Al2GaLiN2O2 (P2_1) was studied in a calculation of effective masses (r2SCAN on HSE06's structure, without spin-orbit coupling), where its absolute CBM offset between spin channels equals 0.00 eV, its CB to CB+1 separation ΔE at the CBM k-point equals 2.06 eV, its minimum energy spacing between the highest and second-highest valence bands near the band edge equals 0.04 eV, its mh* along the lightest direction equals 0.49 mₑ, its depth of the highest opposite-spin valence state below the valence band maximum equals 0.00 eV and its splitting between the top two valence bands at the VBM equals 0.13 eV. RhTeY (F-43m) was studied in r2SCAN+rVV10, where its magnetic moment per atom equals 0.00 μ_B/atom. Within r2SCAN+rVV10, AsIr2 (Fm-3m) is found to have an average volume per atom of 15.5 Å^3/atom. O3W (Pbcm) was studied in HSE06 hybrid DFT, where its magnetic moment per atom equals 0.00 μ_B/atom. Within r2SCAN meta-GGA, Ag8Sb7Te16W (R-3m) is found to have a crystal density of 7.31 g cm⁻³, a decomposition energy ΔEd (compound minus competing phases) of 72 meV/atom, an atomization energy per atom of 2.70 eV/atom and a density of states at the Fermi level of 0.17 per eV per atom. Within r2SCAN meta-GGA, La3Ru (Pnma) is found to have a magnetic moment per atom of 0.00 μ_B/atom. Fe3NiZr2(11-23) surface (P6_3/mmc) was studied in r2SCAN meta-GGA, where its surface energy per unit area equals 2.36 J/m². Within r2SCAN+rVV10, AgNaSnTe2 (Pnma) is found to have a crystal density of 5.82 g cm⁻³, a decomposition energy ΔEd (compound minus competing phases) of 41 meV/atom and an atomization energy per atom of 2.99 eV/atom. Al2O9Te3 (P6_3/m) was studied in r2SCAN+rVV10, where its incompressibility equals 46 GPa. Within r2SCAN, against HSE06's band edges, P_S in monoclinic Ga2S3 (Cc) is found to have a donor CTL below the CB minimum of 2.02 eV, an acceptor ionization energy of 1.93 eV, an ionization energy of the deepest defect level, measured from the nearer band edge of 1.01 eV, an E_peak of the acceptor emission of 1.53 eV and a classical capture barrier height in the configuration coordinate diagram of 1.47 eV. V_N^× in HfMoN (P4/nmm) (N-rich) was studied in r2SCAN meta-GGA, where its defect formation energy equals 3.61 eV. Within r2SCAN meta-GGA, SnSrTe2 (Pmn2_1) is found to have an incompressibility of 31 GPa. CSi (P3) was studied in r2SCAN meta-GGA, where its magnetic moment per atom equals 0.00 μ_B/atom. Within r2SCAN meta-GGA, La4Na3Se8Tl (R-3m) is found to have a G-modulus of 21 GPa and a modulus of elasticity in tension of 52 GPa. HfO3V (R-3) was studied in r2SCAN meta-GGA, where its crystal density equals 7.86 g cm⁻³, its decomposition energy ΔEd (compound minus competing phases) equals 86 meV/atom and its atomization energy per atom equals 7.01 eV/atom. Within r2SCAN+rVV10, AgBiP2S6 (P2_1) is found to have a crystal density of 4.37 g cm⁻³, a decomposition energy ΔEd (compound minus competing phases) of 14 meV/atom and an atomization energy per atom of 3.47 eV/atom. Within r2SCAN+rVV10, InMg2N4Nb (I-42m) is found to have a crystal density of 4.75 g cm⁻³, a decomposition energy ΔEd (compound minus competing phases) of 72 meV/atom and an atomization energy per atom of 4.96 eV/atom. Within r2SCAN meta-GGA, LiWIn26P26 (F-43m) is found to have an average volume per atom of 25.9 Å^3/atom. Within HSE06+D3, F5O4RbW2 (C2/m) is found to have a calculated minimum direct energy gap of 5.61 eV, a calculated electronic band gap Eg with SOC included of 4.40 eV, a crystal density of 5.51 g cm⁻³ and a decomposition energy ΔEd (compound minus competing phases) of 17 meV/atom. Ti2SnO5 (Cmcm) was studied in r2SCAN meta-GGA, where its magnetic moment per atom equals 0.00 μ_B/atom. Within r2SCAN meta-GGA, Al (Pm) is found to have an average volume per atom of 17.0 Å^3/atom. In the lab, Al (Fm-3m) shows a volume of 16.41 Å³/atom (diffraction). Within r2SCAN meta-GGA, LaTa5O14 (Pmma) is found to have an incompressibility of 221 GPa. Ge3Mn2O8 (P4_332) was studied in HSE06 hybrid DFT, where its average volume per atom equals 11.3 Å^3/atom. Au2O4Sr (I4_1/a) was studied in an optimally tuned hybrid with spin-orbit coupling, where its calculated Eg equals 3.48 eV. SnTe (Pnma) was studied in vdW-DF3-opt2, where its crystal density equals 6.42 g cm⁻³ and its decomposition energy ΔEd (compound minus competing phases) equals 28 meV/atom. When SnTe (cubic, Fm-3m) is measured, the density is 6.445 g/cm³ (298 K). Within r2SCAN+U, As2O7W (P2_13) is found to have an E_form of -1.59 eV/atom. Within HSE06 hybrid DFT, Br4Cl6Hg3Ti5 (Cm) is found to have a calculated Eg of 1.14 eV. TaNBrCl (C2/m) was studied in the study of doping limits (r2SCAN+rVV10, against HSE06's band edges), where its EF − EV at the p-type doping limit equals 1.45 eV and its E_CBM − E_pin for n-type doping equals -0.21 eV. Within HSE06 hybrid DFT, a neutral O vacancy in In2Al(BO3)3 (P-3c1) (O-rich) is found to have a defect formation energy of 5.61 eV. Within a learned potential, on a structure that the potential relaxed and DFT didn't, LaPdGe3 (Pm-3n) is found to have a volume of the MLFF-optimized structure without DFT optimization of 19.75 Å^3/atom, a MLFF formation energy E_form of the MLFF-optimised structure without DFT re-optimisation of -0.563 eV/atom and a machine-learned force field energy above the hull of competing phases (MLFF-optimised geometry, not optimised by DFT) of 163 meV/atom. CdIn4Sb4Se (R3m) was studied in HSE06 hybrid DFT, where its calculated minimum direct energy gap equals 0.32 eV and its calculated electronic band gap Eg with SOC included equals 0.06 eV. Within GGA-PBEsol, Cs2Te2Zn (P4_2/mcm) is found to have an equilibrium morphology flatness of 1, a degree of elongation of the equilibrium particle shape of 4.26 and a formation energy of a 5 nm nanoparticle of -0.825 eV/atom.